Calculated properties

Within SCAN, GeTiO$_3$ (P4mm, No. 99) (under an applied pressure of 16 GPa) (remark: doubtful) is found to have an effective mass of electrons of 0.97 mₑ.

GeS$_2$ (germanium(IV) sulfide) (I$\bar{4}$2d, No. 122) (biaxially strained by +2% in the (100) plane) was studied in GLLB-SC (remark: doubtful), where its effective mass of electrons equals 0.63 mₑ.

Within HSE06, SnFBr (P21/m) is found to have an effective mass of electrons of 0.29 mₑ.

LaScAl$_2$O$_6$ (P$\bar{3}$m1, No. 164) was studied in WC (remark: doubtful), where its effective mass of electrons equals 2.28 mₑ.

Within TASK, GeFBr (P2$_1$/m, No. 11) (fixed SnFBr cell) is found to have an effective mass of electrons of 0.78 mₑ.

Within LDA, Zn$_2$Cd$_2$SSe$_3$ (P$\bar{4}$2$_1$m, No. 113) is found to have an effective mass of electrons of 0.08 mₑ.

La$_3$Au$_3$Bi$_2$AsH$_3$ (R3, No. 146) was studied in HSE06 (remark: doubtful), where its effective mass of electrons equals 0.88 mₑ.

Within mTASK, Pb$_2$Zn$_2$SSe$_3$ (P3m1, No. 156) is found to have an effective mass of electrons of 0.53 mₑ.

C$_6$H$_{14}$Te$_5$ (C2, No. 5) (under an applied pressure of 3 GPa) was studied in MS-B86bl (remark: doubtful), where its effective mass of electrons equals 1.13 mₑ.

Within optB88-vdW, B$_2$Al$_4$As$_5$P (P3m1, No. 156) is found to have an effective mass of electrons of 0.13 mₑ.

Within r2SCAN+D3(BJ), SiCl$_2$F$_3$I (Cmce, No. 64) (under an applied pressure of 0.5 GPa) is found to have an effective mass of electrons of 1.64 mₑ.

Within PBEsol, LaAsO$_4$ (lanthanum arsenate) (I4$_1$/a, No. 88) (fixed LaSbO$_4$ cell) is found to have an effective mass of electrons of 0.55 mₑ.

SrPb5Te6 (C2/m) (+1.5% biaxial strain in the (001) plane) was studied in HSE06, where its effective mass of electrons equals 0.19 mₑ.

Cs$_2$MgBr$_2$Cl$_2$ (I4/mmm, No. 139) was studied in HSE06, where its effective mass of electrons equals 0.39 mₑ.

Bi$_2$O$_2$Se (bismuth oxyselenide) (I4/mmm, No. 139) (under +1.5% shear between [001] and [100]) was studied in vdW-DF2 (remark: doubtful: the gap is so narrow that the bands may be inverted), where its effective mass of electrons equals 0.16 mₑ. Experiment gives unstrained Bi2O2Se (body-centred tetragonal, I4/mmm) an electron mass of 0.14 m_e (single crystal, in the basal plane, 10 K, ARPES).

Within LMBJ, Hf$_4$O$_4$TeS$_3$ (I4mm, No. 107) (remark: doubtful) is found to have an effective mass of electrons of 0.44 mₑ.

Within rev-vdW-DF2, HfSn4Se10 (P-3m1) (+0.5% biaxial strain in the (0001) plane) is found to have an effective mass of electrons of 0.38 mₑ.

PbH3Cl (Cmc21) (at 1 GPa) was studied in HLE17, where its effective mass of electrons equals 0.59 mₑ.

Within PBEsol, Sr$_5$B$_3$O$_9$F (Cm, No. 8) is found to have an effective mass of electrons of 0.50 mₑ.

Within HSE06, In$_3$AlP$_3$As (P3m1, No. 156) is found to have an effective mass of electrons of 0.10 mₑ.

Within BEEF-vdW, BeNa$_2$SiTeSe$_3$ (P1, No. 1) (remark: doubtful) is found to have an effective mass of electrons of 1.16 mₑ.

Within HSE06, Ge$_3$H$_{12}$AlN (R3m, No. 160) (remark: doubtful) is found to have an effective mass of electrons of 1.18 mₑ.

Ti3Ni3GeSi2 (Imm2) was studied in r2SCAN (remark: doubtful), where its effective mass of electrons equals 0.91 mₑ.

Within r2SCAN, ordered Cd$_{0.4}$Zn$_{0.6}$Se (I$\bar{4}$m2, No. 119) (biaxially strained by +1.2% in the (001) plane) is found to have an effective mass of electrons of 0.11 mₑ.